With r2SCAN meta-GGA, we obtain for Sc₅Se₈ (space group C2/m) an enthalpy of formation of -1.82 eV atom⁻¹.
With Boltzmann equation in PBEsol, we obtain for ThBa₆O₈ (space group Fm-3m) (temperature: 300, grain: 20) a mean frequency-normalised phonon broadening at 300 K from Boltzmann transport with the PBEsol functional of 10.85 %.
With r2SCAN with independent particles and HSE06's gap, at long wavelengths, we obtain for CdCu₂GeTeSe₃ (space group Cm) a zero-frequency birefringence at the independent-particle level of 0.194 and an independent-particle refractive index in the long-wavelength limit of 3.22.
Calculations on AlHoO₃ perovskite with r2SCAN+rVV10 yield a calculated density of 7.97 g/cm³ and an energy relative to competing phases of -21 meV/atom.
With r2SCAN, on the structure from HSEsol, we obtain for MgIn2SnSb4 (space group I-42m) an optical relative permittivity at the r²SCAN level of 12.85.
Calculations on Bi₂CaTe₄ (space group R-3m) with r2SCAN+rVV10 yield a calculated density of 6.67 g/cm³, an energy relative to competing phases of 23 meV/atom and a cohesion energy of 3.19 eV atom⁻¹.
Calculations on Sc₂SbS (space group R-3m) with r2SCAN+rVV10 yield a magnetization M of 0.00 μB per atom.
With HSEsol, we obtain for chalcopyrite AlCuS₂ (space group I-42d) a magnetization M of 0.00 μB per atom.
With HSE06 hybrid DFT, we obtain for Nd₂Te₄O₁₁ (space group C2/c) (remark: 4f moments left out) a magnetization M of 0.00 μB per atom.
Calculations on In4Sb3Se (space group I-42m) with r2SCAN+rVV10 yield a K_0 of 42 GPa.
With Meep, on r2SCAN with the gap of HSE06, we obtain for Ta₃N₅ (space group Cmcm) a 365 nm extinction ratio as a wire-grid polarizer of 14.0 dB and a 365 nm transmittance as a wire-grid polarizer of 76 %.
With linear response in r2SCAN, we obtain for InRh₃Sc₂ (space group P-3m1) an electron-phonon coupling constant λ of 0.07.
Calculations on starovaite (V₃Cu₅KO₁₃) with r2SCAN+U with independent particles and r2SCAN+U's gap yield a variation of the optical absorption onset with polarisation of 0.14 eV, an ε_∞ (IPA) of 5.25, a linear absorption coefficient at a wavelength of 589 nm of 3.47 per μm and a maximum theoretical power conversion efficiency (PCE) of a solar absorber layer 30 nm thick of 6.7 %.
Calculations on Nb₆KSe₈ (space group P-6) with r2SCAN meta-GGA yield a r2SCAN square-wire resistivity ρ (w = 8 nm, T = 300 K) of 109.6 micro-ohm cm.
Calculations on orthorhombic V₂Mn₃O₈ with r2SCAN meta-GGA yield a mean atomic volume of 11.6 Å^3/atom. When it is measured, the volume is 11.99 Å³/atom (diffraction).
Calculations on Al₂Ir₃Ti (space group P4/mmm) with r2SCAN meta-GGA yield a rigidity modulus of 123 GPa and an E-modulus of 318 GPa.
With Boltzmann equation in r2SCAN, we obtain for Ti₃MnSe₆ (space group R-3) a relative coherence contribution to the lattice thermal conductivity at 300 K (BTE, r2SCAN) of 10.05 % and an average relative linewidth ⟨Γ/ω⟩ at 300 K from the r2SCAN phonon Boltzmann equation of 3.28 %.
Calculations on Al₇Ag₄Ca₃ (space group C2/m) with r2SCAN meta-GGA yield an enthalpy of formation of -0.29 eV atom⁻¹.
With r2SCAN+rVV10, we obtain for the In₂Ca (10-12) surface (space group P6₃/mmc) a work function Φ of 3.52 eV.
With r2SCAN+U, we obtain for NaGdTiO4 (space group Pbcm) a lowest optical phonon frequency of -83 cm^-1.
With r2SCANh, we obtain for Tl3AuO6 (space group P-1) a calculated minimum direct band gap of 0.78 eV, a calculated density of 11.14 g/cm³ and an energy relative to competing phases of 24 meV/atom.
Calculations on SnGa₄Sb₂Te (space group I-42m) with r2SCAN+rVV10 yield a r2SCAN-BTE κ_l ∥ a at 300 K of 14.91 W/m·K, a b-axis lattice thermal conductivity at 300 K from the Boltzmann transport equation with r2SCAN of 14.91 W/m·K, a lattice thermal conductivity κ_L in the c direction at 300 K from the phonon BTE with the r2SCAN functional of 13.32 W/m·K, a phonon mean free path at 50% cumulative lattice thermal conductivity at 300 K (BTE, r2SCAN) of 189.2 nm, a Tr(κ_L)/3 of the isotopically pure material at 300 K (BTE, r2SCAN functional) of 14.64 W/m·K and a four-phonon scattering fraction for heat-carrying modes at 300 K from the Boltzmann transport equation with r2SCAN of 12.7 %.
With r2SCAN meta-GGA, we obtain for the Au₆Mg₈Li (3-1-21) surface (space group R-3) a work function Φ of 3.54 eV.
With r2SCAN meta-GGA, we obtain for the (001) surface of TlYP2Se6 (space group P21) a valence band maximum below the vacuum level of 5.50 eV.